Within PBE+D3, a nanosheet of 10H-I2Pb [No. 156] (1 monolayer) is found to have an E_vac − E_CBM of 3.82 eV.
Within PBEsol+D3(BJ), the (110) surface of zinc-blende GaN [F-43m] (9.5 Å film) is found to have an E_vac − E_CBM of 3.89 eV. In the lab, GaN (P63mc) shows an electron affinity of 4.1 eV (n-type).
a (11-20)-oriented Hg2SeTe surface [No. 156] (d_slab = 8.8 Å) was studied in HSEsol, where its E_vac − E_CBM equals 4.25 eV.
a (100)-oriented AlAs4Ga4P surface [No. 44] (d_slab = 4.0 Å) was studied in PBEsol+D3 (remark: doubtful: the k-points may have missed a band edge, or a crossing of bands), where its E_vac − E_CBM equals 3.54 eV.
A nanosheet of Ga2SeTe [No. 160] (1 monolayer) was studied in r²SCAN+D3(BJ) (remark: doubtful), where its E_vac − E_CBM equals 3.62 eV.
a (11-20)-oriented AsCdHgI surface [No. 160] (d_slab = 4.4 Å) was studied in vdW-DF-cx, where its E_vac − E_CBM equals 2.85 eV.
Within HSE06@PBE, a (110)-oriented AsGa surface (d_slab = 8.1 Å) is found to have an E_vac − E_CBM of 3.66 eV. Measurements on the (110) surface of AsGa (F-43m) find an electron affinity of 4.07 eV (single crystal, (110) face, photoelectric threshold minus gap).
a (11-20)-oriented MgS2Zn surface [No. 160] (d_slab = 7.8 Å) was studied in HSE06@PBE, where its E_vac − E_CBM equals 3.05 eV.
Within PBE0@PBE, a (110)-oriented GaP surface (d_slab = 15.6 Å) is found to have an E_vac − E_CBM of 3.60 eV. Experiment gives the (110) surface of GaP (F-43m) an electron affinity of 3.74 eV ((110) face, photoemission ionisation energy less the band gap).
A sheet of 3R-MoS2 [R3m] (1 layer) was studied in HSE06@PBE, where its E_vac − E_CBM equals 3.87 eV. Experiment gives MoS2 (P63/mmc) an electron affinity of 4 eV.
A sheet of ZnSnBr6 [R3] (1 layer) was studied in HSE06@PBE, where its E_vac − E_CBM equals 4.85 eV.
A nanosheet of AsFMo [No. 160] (1 monolayer) was studied in PBE+D3(BJ) (remark: doubtful), where its E_vac − E_CBM equals 4.58 eV.
Within vdW-DF-C09, a (100)-oriented Cs2S3 surface [No. 36] (d_slab = 7.8 Å) is found to have an E_vac − E_CBM of 2.00 eV.
Within DFT-LDA, a (11-20)-oriented BGaP2 surface [No. 156] (d_slab = 5.2 Å) is found to have an E_vac − E_CBM of 5.41 eV.
Within r²SCAN, a (11-20)-oriented GeSb2Se4 surface [No. 166] (d_slab = 3.9 Å) is found to have an E_vac − E_CBM of 3.96 eV.
A sheet of Ge2Sc2Se5 [P-3m1] (1 layer) was studied in HSE, where its E_vac − E_CBM equals 4.73 eV.